Calculated properties

PBE predicts that TmZn in Pm-3m has a B0 of 66 GPa. In the lab, it shows a bulk modulus of 70.7 GPa (300 K).
PBE gives half-Heusler TiPtSn a lattice constant a of 6.228 angstrom. When TiPtSn (F-43m) is measured, a = 6.16 Å (diffraction).
BLYP gives YCo3B2 in No. 191 a lattice constant a of 5.072 angstrom and a cell length c of 3.045 angstrom. Experiment gives it a = 5.033 Å (298 K).
vdW-DF2 predicts that C15 NbCr2 has a V/N of 14.7 Å3/atom. In the lab, NbCr2 (Fd-3m) shows a volume of 14.13 Å³/atom (diffraction).